DFT results

Crystal, Symmetry, Case, Theory, Result, observed
LiGaSe2, R3m, "(11-20) face, thickness t = 12.2 Å", PBEsol, calculated minimum direct band gap 0.862 eV, "LiGaSe2 (Pna21): band gap 3.66 eV (at 80 K, from the optical absorption edge, on a single crystal)"
InGaAl2As2Sb2, Pm, -, PET-OMat-S+D3(BJ) (machine-learned potential), polycrystalline longitudinal sound velocity 4.318 km/s; shear sound speed (polycrystalline) 2.373 km/s; Debye temperature from elastic constants 261.6 K, -
baddeleyite TiO2, -, "(001) face, thickness t = 10.0 Å", r²SCAN, E_vac − E_CBM 4.83 eV, "TiO2 (rutile, P42/mnm): electron affinity 4 eV (single crystal, derived from Au barrier height, assuming effective mass 9 m0, Au Schottky barrier)"
GeSi3O8, P-4, "Ga substituting for Si (site 2 of 2), 1 in 6", PBE, substitutional energy 5.66 eV, -